SevenNet-0 (machine-learned potential) run on CrFeB8 (Pmn2_1), at a pressure of 8 GPa finished: volume = 7.0 Å³ per atom
HSE06+D3(BJ) run on C5H9NO3S (P1), at a pressure of 3 GPa finished: volume = 8.0 Å³ per atom; vs observed: C5H9NO3S (P1) at ambient pressure: volume = 9.70 Å³/atom (298 K, diffraction)
optB86b-vdW+U run on SrMnAlIn2 (P4/mmm) (remark: not the ground state; doubtful) finished: volume = 23.7 Å³ per atom
HSE06 run on In4Ga3P3As4 (R3m) finished: volume = 25.0 Å³ per atom
r2SCAN run on Zr6FeAl2 (P-62m) finished: volume = 20.1 Å³ per atom; vs observed: volume = 20.29 Å³/atom (diffraction)
r2SCAN run on PuGe3 (P4/mmm) finished: volume = 19.0 Å³ per atom
PBEsol run on Zr2AuIn3 (R-3m) finished: volume = 20.6 Å³ per atom
PET-MAD-S 1.6 (machine-learned potential) run on IrAsTe (Pca2_1), -0.75% axial strain in the [010] direction finished: volume = 19.9 Å³ per atom
PBEsol run on Sn6Si3C (I-4m2), at a pressure of 4 GPa finished: volume = 24.3 Å³ per atom
LDA run on CoPd3 (R-3m), at 15 GPa finished: volume = 12.6 Å³ per atom
PBEsol run on PrScSb (I4/mmm) (remark: doubtful) finished: volume = 26.6 Å³ per atom
BEEF-vdW run on Cd4Sb2Te (I4/mmm) finished: volume = 35.2 Å³ per atom
PBEsol run on Pb2SnZn2Te5 (R3m) finished: volume = 28.3 Å³ per atom
r2SCAN run on In3Sb2As (I4/mmm), -0.8% uniaxial strain along [110] finished: volume = 26.4 Å³ per atom
r²SCAN+D3(BJ) run on Zr3S3Se2Te (P3m1), +0.8% biaxial strain in the (0001) plane finished: volume = 25.2 Å³ per atom
WC run on face-centered tetragonal indium finished: volume = 25.2 Å³ per atom; vs observed: volume = 26.14 Å³/atom (diffraction)